Simulation summary

| compound | space group | measured | method | result |
|---|---|---|---|---|
| gallium vanadate (GaVO4) | Cmcm, orthorhombic | - | Meep, on r2SCAN with the gap of HSE06 | ER of the wire-grid polarizer (WGP) at 193 nm 30.9 dB; WGP transmittance at 193 nm 25 % |
| HfMoN | P4/nmm | - | r²SCAN | bulk elastic modulus 268 GPa |
| PdSiSe | Pca21, orthorhombic | - | r2SCAN+rVV10 | average volume per atom 18 Å3/atom |
| GeBr2Cl2 | F-43m | - | HSE | computed band gap 3.5 eV |
| barium metavanadate (BaV2O6) | Ccce, orthorhombic | BaV2O6 (C222): formation enthalpy = -2280 kJ/mol, or -2.63 eV/atom (298 K, thermochemical tables) | r2SCAN+rVV10 | ΔEf -2.8 eV/atom |
| Zr4CoCu3Si4As4 | P-42m, tetragonal | - | r²SCAN | calculated density 6.63 g/cm3; atomisation energy per atom 4.99 eV/atom; DOS at the Fermi level 0.187 per eV per atom |
| Cd2AsI | P3m1 | - | r2SCAN+rVV10 | bulk elastic modulus 29 GPa |
| MnNi2Ge3 | Pnma, orthorhombic | - | r²SCAN | ΔEf -0.2 eV/atom |